{"compound": "magnesium aluminum hafnium oxide (MgAl₂HfO₆)", "space_group": "P4/mmm", "method": "r2SCAN+rVV10", "E_f [eV/atom]": -2.97}
{"compound": "orthorhombic NiGe", "system": "(001)-plane biaxial strain: -3.6%", "method": "GGA-PBE", "average DOS within approximately ±0.2 eV of the Fermi level [states/eV per atom]": 0.357, "energy relative to the unstrained structure [meV atom⁻¹]": 23.09, "⟨σ_∥⟩ (tension positive) [GPa]": -7.204}
{"compound": "Zr₃Ti₃C₂N₄", "space_group": "Cm", "system": "+2% strain applied along the [010] axis", "method": "GGA-PBEsol", "average DOS within approximately ±0.4 eV of the Fermi level [states/eV per atom]": 0.337, "energy relative to the unstrained structure [meV atom⁻¹]": 5.453, "σ (uniaxial, tension positive) [GPa]": 8.099}
{"compound": "manganese zinc chloride (MnZnCl₄)", "space_group": "Cmmm", "method": "GGA-PBE", "E_f [eV/atom]": -1.07}
{"compound": "ScPO₄", "space_group": "I4̄", "method": "GGA-PBE", "remark": "doubtful", "electron effective mass [m0]": 6.09}
{"compound": "Au-Hg-Sn compound AuHgSn₈", "space_group": "C222", "system": "+1.6% strain applied along the [100] axis", "method": "GGA-PBE", "longest Hg–X distance (X = first-shell neighbor) [Å]": 3.115}
{"compound": "Pd", "space_group": "Fd3̄m", "method": "GGA-PBE", "ν_H": 0.346, "longitudinal sound speed in the polycrystalline material [km/s]": 4.468, "polycrystalline transverse sound velocity [km/s]": 2.167, "Debye temperature from elastic constants [K]": 286.3, "measured": "Pd (Fm-3m): Poisson's ratio 0.39 (296 K, annealed), transverse speed of sound 1.958 km/s (298 K, quasi-isotropic); Pd (fcc, Fm-3m): longitudinal speed of sound 4540 m/s (293 K), Debye temperature 275 K (298 K, calorimetric)"}
{"compound": "LaLuO2S", "space_group": "P3m1", "method": "GGA-PBE", "mean atomic volume [Å³ per atom]": 21.9}
{"compound": "MgZnO2", "space_group": "Cm", "method": "r2SCAN+D4", "remark": "doubtful: it includes the strain energy of another functional's geometry", "E_f [eV/atom]": -2.33}
{"compound": "Sn₃S₂Te", "space_group": "P3̄m1", "method": "DFT-LDA", "E_f [eV/atom]": -0.38}
{"compound": "tantalum niobium silicide (TaNb₂Si₆)", "space_group": "C222", "method": "PET-OMat-S (machine-learned potential)", "E_f [eV/atom]": -0.52}
{"compound": "tin iodide (SnI₂)", "system": "two-dimensional crystal", "method": "PBE+D3", "E_f [eV/atom]": -0.74}
{"compound": "platinum telluride (PtTe)", "space_group": "R3̄m", "system": "(0001)-plane biaxial strain: -1%", "method": "DFT-LDA", "average DOS within approximately ±0.2 eV of the Fermi level [states/eV per atom]": 0.488, "average Fermi velocity [10⁵ m/s]": 8.023}
{"compound": "MnB2", "space_group": "P6/mmm", "method": "vdW-DF-cx", "remark": "not the ground state; without LO-TO splitting", "ω_max(Γ) [cm-1]": 872}
{"compound": "Ru-Cu-Al compound RuCuAl₄", "space_group": "I422", "system": "-0.5% strain applied along the [110] axis", "method": "GGA-PBE", "mean atomic volume [Å³ per atom]": 15.5}
{"compound": "In₃GaTeSe₃", "space_group": "Pm", "system": "(001)-plane biaxial strain: -0.75%", "method": "PET-MAD-S 1.6+D3(BJ) (machine-learned potential)", "mean atomic volume [Å³ per atom]": 29.1}
{"compound": "inverse spinel MgGa₂O₄", "space_group": "Imma", "system": "+2.25% strain applied along the [001] axis", "method": "GGA-PBEsol", "longest Mg–X distance (X = first-shell neighbor) [Å]": 2.092, "mean ε_trans [%]": -0.752}
{"compound": "V-Fe-Sn compound VFe₂Sn", "space_group": "I4/mmm", "system": "(100)-plane biaxial strain: +0.5%", "method": "GGA-PBE", "mean atomic volume [Å³ per atom]": 13.7, "measured": "unstrained VFe2Sn (Fm-3m): volume 13.23 Å³/atom (diffraction)"}
{"compound": "MgZnSi₂N₄", "space_group": "Pc", "system": "sheared by +1.8% between the [010] and [001] axes", "method": "GGA-PBE", "calculated band gap [eV]": 3.36}
{"compound": "ZrTi3Si4", "space_group": "Pmmm", "system": "-1% uniaxial strain along [100]", "method": "GGA-PBEsol", "average DOS within approximately ±0.2 eV of the Fermi level [states/eV per atom]": 0.585, "energy relative to the unstrained structure [meV atom⁻¹]": 0.688, "σ (uniaxial, tension positive) [GPa]": -1.245}
{"compound": "bismuth manganese cobalt oxide (BiMn₅Co₂O₁₂)", "space_group": "C2/m", "method": "PBE+U", "mean atomic volume [Å³ per atom]": 10.5}
{"compound": "CdHgSTe", "space_group": "P4/mmm", "method": "GGA-PBEsol", "a [Å]": 4.044, "unit cell dimension c [Å]": 5.841, "density [g/cm^3]": 8.218, "average nearest-neighbor distance [Å]": 2.859, "d_min(Hg–first shell) [Å]": 2.859, "longest Hg–X distance (X = first-shell neighbor) [Å]": 2.921}
{"compound": "rutile GeO₂", "space_group": "P4₂/mnm", "method": "rigid-ion Morse (force field)", "K_0 [GPa]": 281, "measured": "bulk modulus 258 GPa (argutite, isothermal)"}
{"compound": "C15 ZrV₂", "system": "biaxially strained by +2.4% in the (001) plane, cell otherwise fixed", "method": "LAK", "average DOS within approximately ±0.2 eV of the Fermi level [states/eV per atom]": 2.535}
{"compound": "ordered W₀.₅Mo₀.₅Se₂", "space_group": "P6̄m2", "system": "(0001)-plane biaxial strain: +3%", "method": "PBE+D3(BJ)", "calculated minimum direct energy gap [eV]": 1.048, "measured": "unstrained W0.5Mo0.5Se2 (alloy, P63/mmc): smallest direct gap 1.6 eV (80 K, reflectance)"}
{"compound": "corundum-type In₂O₃", "system": "(0001)-plane biaxial strain: -1%", "method": "GGA-PBE", "strain component in the direction normal to (0001) [%]": 1.025}
{"compound": "Ga₃P₂As", "space_group": "Imm2", "method": "PET-OMat-S (machine-learned potential)", "K_0 [GPa]": 70}
{"compound": "cobalt nickel germanide (Co₃NiGe₄)", "space_group": "R3", "system": "biaxially strained by +1.6% in the (0001) plane, cell otherwise fixed", "method": "GGA-PBEsol", "average nearest-neighbor distance [Å]": 2.378, "d_min(Co–first shell) [Å]": 2.374, "longest Co–X distance (X = first-shell neighbor) [Å]": 2.896}
{"compound": "4H-ZnS", "space_group": "P63mc", "system": "-0.8% biaxial strain in the (0001) plane", "method": "GGA-PBEsol", "a [Å]": 3.756, "unit cell dimension c [Å]": 12.46, "density [g/cm^3]": 4.250, "average nearest-neighbor distance [Å]": 2.311, "d_min(Zn–first shell) [Å]": 2.310, "longest Zn–X distance (X = first-shell neighbor) [Å]": 2.321, "measured": "unstrained ZnS (4H, P63mc): a = 3.82, c = 12.48 Å; unstrained ZnS (wurtzite, P63mc): density 4 g/cm³"}
{"compound": "YLuSi₂O₇", "space_group": "C2/m", "system": "(100)-plane biaxial strain: -1.5%", "method": "PET-OMat-S (machine-learned potential)", "energy relative to the unstrained structure [meV atom⁻¹]": 3.902, "⟨σ_∥⟩ (tension positive) [GPa]": -3.219}
{"compound": "Ti-Mo-Ru compound Ti₂MoRu₃", "space_group": "P4/mmm", "method": "PET-OMAD-S (machine-learned potential)", "G_Hill [GPa]": 101.2, "Young's modulus (Voigt–Reuss–Hill average) [GPa]": 265.6, "c11 [GPa]": 393.0, "c12 [GPa]": 126.0, "c13 [GPa]": 184.9, "c33 [GPa]": 346.1}
{"compound": "AsSbSeTe₂", "space_group": "R3m", "method": "PBE+D3(BJ)", "density [g/cm^3]": 6.413, "average nearest-neighbor distance [Å]": 2.886, "a [Å]": 4.069, "unit cell dimension c [Å]": 28.76, "As-site bond length averaged over the 6 nearest neighbours [Å]": 2.840}